[RPBE] wolframite InNbO4: a-axis length = 4.932 Å, b-axis lattice constant = 5.937 Å, unit cell dimension c = 5.236 Å, angle β between lattice vectors a and c = 91.10 degrees [expt.: a = 4.843, b = 5.771, c = 5.149 Å (powder X-ray diffraction at ambient conditions, on the paper's own axes)]
[optB88-vdW] Mn3B4 (#71): a-axis length = 2.950 Å, b-axis lattice constant = 3.000 Å, unit cell dimension c = 12.637 Å [expt.: a = 2.96, b = 3.032, c = 12.86 Å (diffraction, on the paper's own axes)]
[r2SCAN+rVV10] calcite-type GaBO3 (R-3c): a-axis length = 4.565 Å, unit cell dimension c = 14.136 Å [expt.: a = 4.566, c = 14.176 Å (100 K, diffraction)]
[BLYP] Ba3MgNb2O9 (#164): a-axis length = 5.889 Å, unit cell dimension c = 7.227 Å [expt.: a = 5.775, c = 7.088 Å (diffraction)]